DFT results

compound  space group  case  functional  remark  result  lab value
Al3NPAs  Imm2, #44  under an applied pressure of 7.5 GPa  r²SCAN-L  -  calculated smallest direct gap 0.849 eV  -
tantalum monoboride  Cmcm, #63  -  r²SCAN-L  -  volume 11.3 Å³ per atom  volume 11.21 Å³/atom (diffraction)
Sr2SH2  I4/mmm, #139  at the lattice parameters of Ba2SH2  N12  -  calculated band gap 2.15 eV  -
Ca4N2ClI  R-3m, #166  -  r²SCAN+D3(BJ)-ATM  -  energy of formation -1.70 eV per atom  -
Na2InGaS4  I-4, #82  -  GGA-PBEsol  -  calculated smallest direct gap 2.229 eV  -
La3ScO  Pm-3m, #221  -  GGA-PBEsol  -  density of states within about 0.4 eV of the Fermi level 0.992 states/eV per atom  -
TiAs2S6  R3, #146  biaxially strained by +1.5% in the (0001) plane  rVV10  -  energy relative to the unstrained cell 2.483 meV/atom; mean in-plane stress, positive in tension 1.069 GPa  -
MgRhZnGa  F-43m, #216  -  HSE12s  -  lowest optical phonon at the zone centre (negative if imaginary) 94.63 cm⁻¹  -
WTi3N4  P3m1, #156  -  HISS+SOC  -  density of states within about 0.2 eV of the Fermi level 0.374 states/eV per atom  -
Ti2CuIn  P4/mmm, #123  -  r²SCAN  doubtful  net moment 0.54 μB per atom  -
LiAuH2  R-3m, #166  -  MACE-MPA-0 (machine-learned potential)  -  shear modulus (Hill average) 17.38 GPa; Young's modulus (Hill average) 43.37 GPa; elastic constant C11 37.68 GPa; elastic constant C12 14.34 GPa; elastic constant C13 19.79 GPa; elastic constant C33 102.9 GPa  -
WMo2S5Te  P3m1, #156  biaxially strained by -0.5% in the (0001) plane  rVV10  without LO-TO splitting  top optical phonon 435 cm⁻¹  -